Calculated properties

| crystal | symmetry | functional | average volume per atom [Å³ per atom] | expt. |
|---|---|---|---|---|
| CrB-type CaSi | - | r²SCAN | 23.7 | volume = 24.22 Å³/atom (diffraction) |
| CaAuBi | P63mc | r2SCAN+rVV10 | 25.7 | CaAuBi (F-43m): volume = 26.80 Å³/atom (diffraction) |
| BaSrTh2O6 | Pmc21 | r²SCAN | 17.6 | - |
| PbHgP2Se6 | P-1 | r²SCAN | 27.7 | - |
| Ta2ReOs | Fm-3m | GGA-PBEsol | 15.8 | - |
| Mg3TiC | P4/mmm | r²SCAN | 16.8 | - |
| LiCdSb2 | P4/mmm | r²SCAN | 23.5 | - |
| Li2NiCuP2 | P-4m2 | GGA-PBEsol | 13.0 | - |
| PrRh3B2 | P6/mmm | r2SCAN+rVV10 | 13.4 | volume = 13.37 Å³/atom (diffraction) |
| CsSb4O6I | P6/mmm | r2SCAN+rVV10 | 23.1 | - |
| TlNbO3 | C2/c | r²SCAN | 15.1 | - |
| LiNbWO6 | R3 | r²SCAN | 11.7 | LiNbWO6 (P-421m): volume = 11.29 Å³/atom (diffraction) |
| BaMgSn | P4/nmm | r2SCAN+rVV10 | 32.7 | - |
| K | P63/mmc | r2SCAN+rVV10 | 75.0 | K (Im-3m): volume = 71.77 Å³/atom (66 K, diffraction) |
| BaCuSb | P-6m2 | GGA-PBEsol | 28.0 | - |
| LiOsAl2 | P4/mmm | GGA-PBEsol | 13.9 | - |
| Sr2HfS4 | I4/mmm | r2SCAN+rVV10 | 25.6 | - |
| c-Na3PSe4 | - | r2SCAN+rVV10 | 23.7 | - |
| zinc blende MgSe | F-43m | r2SCAN+rVV10 | 26.1 | - |
| RbSm2CuS4 | Cmcm | r²SCAN | 24.6 | volume = 24.17 Å³/atom (diffraction) |
| Sc2Se3 | P-31m | r²SCAN | 24.3 | - |
| RbKPdTe2 | Pmmn | r2SCAN+rVV10 | 33.2 | - |
| Lu(NO2)Cl2 | P-1 | rev-vdW-DF2 | 20.1 | - |
| LiSrBi | P4/nmm | HSE | 29.3 | - |